{"formula": "CuO", "sg": "Fm-3m", "xc": "DFT (PBE)", "elastic stiffness c44 [GPa]": 49.09}
{"formula": "AlFe₃", "sg": "#225", "xc": "DFT (PBE)", "ρ_calc [g/cc]": 6.840, "mean distance to the closest neighbouring atom [angstrom]": 2.484, "length of lattice vector a [angstrom]": 5.738, "Al-site bond length averaged over the 8 nearest neighbours [angstrom]": 2.484, "observed": "density = 6.72 g/cm³ (DO3, listed for Cr-containing AlFe3 (about 5% Cr, minor Mo, Nb, Zr, B)), a = 5.791 Å"}
{"formula": "In₄FeCa", "sg": "#63", "xc": "DFT (PBE)", "formation energy per atom [eV/atom]": -0.11}
{"formula": "baddeleyite-type HfO₂", "xc": "DFT (PBE)", "atomic volume [Å³ per atom]": 11.7, "observed": "volume = 11.53 Å³/atom (diffraction)"}
{"formula": "TiZr₃Si₄", "sg": "#6", "case": "uniaxial [010] strain of -3%", "xc": "r2SCAN meta-GGA", "atomic volume [Å³ per atom]": 16.8}
{"formula": "Ga7As6Sb", "sg": "I-4m2", "case": "-0.8% biaxial strain in the (001) plane", "xc": "DFT (PBEsol)", "length of lattice vector a [angstrom]": 4.024, "unit-cell edge length c [angstrom]": 40.25, "ρ_calc [g/cc]": 5.399, "mean distance to the closest neighbouring atom [angstrom]": 2.464, "shortest Sb–X distance (X in the first shell) [angstrom]": 2.583, "maximum distance from Sb to its first-shell neighbors [angstrom]": 2.583}
{"formula": "Sn₂Ni₃PtSi₂", "sg": "#6", "xc": "SevenNet-l3i5 (machine-learned potential)", "formation energy per atom [eV/atom]": -0.43}
{"formula": "hcp Au", "xc": "optB88-vdW", "atomic volume [Å³ per atom]": 18.5, "observed": "volume = 17.77 Å³/atom (diffraction)"}
{"formula": "MoSeTe", "case": "freestanding sheet, +1.5% in-plane biaxial strain", "xc": "DFT (PBE)", "lowest optical phonon frequency at Γ (imaginary shown as negative) [1/cm]": 132.2}
{"formula": "TiZrBa₂O₆", "sg": "#123", "case": "shear strain of +3% between the [001] and [110] directions", "xc": "DFT (PBE)", "hole effective mass mh* harmonically averaged over directions [m_0]": 1.270, "total energy per atom referenced to zero strain [meV/atom]": 3.964, "shear component of the stress tensor [GPa]": 2.988}
{"formula": "Ru₂LaKO₆", "sg": "#123", "xc": "DFT (PBE)", "formation energy per atom [eV/atom]": -1.69}
{"formula": "Sn₄PbTe₅", "sg": "#139", "case": "+3% equibiaxial strain in (100)", "xc": "DFT (PBEsol)", "total energy per atom referenced to zero strain [meV/atom]": 15.21, "average in-plane normal stress (+ tensile, − compressive) [GPa]": 2.443}